Benchmark for Mn4Ta2O9 (P-3c1)

### Band gap
| source | value | notes |
|---|---|---|
| r²SCAN | 2.52 eV | calculated |
| r2SCAN+U | 3.14 eV | calculated |
| r2SCANh | 3.69 eV | calculated |
| HSE06 | 4.05 eV | calculated |
| measured | 3.5 eV | powder, UV-vis diffuse reflectance |

### Bulk modulus
| source | value | notes |
|---|---|---|
| r²SCAN | 160 GPa | calculated |
| r2SCAN+U | 159 GPa | calculated |
| measured | 153.3 GPa | powder, high-pressure synchrotron XRD |

### Lattice constant c
| source | value | notes |
|---|---|---|
| PBE+U | 14.52 Å | calculated |
| measured | 14.339 Å | powder, 295 K, X-ray diffraction |
| measured | 14.29 Å | trigonal corundum-derived, 298 K, powder X-ray diffraction |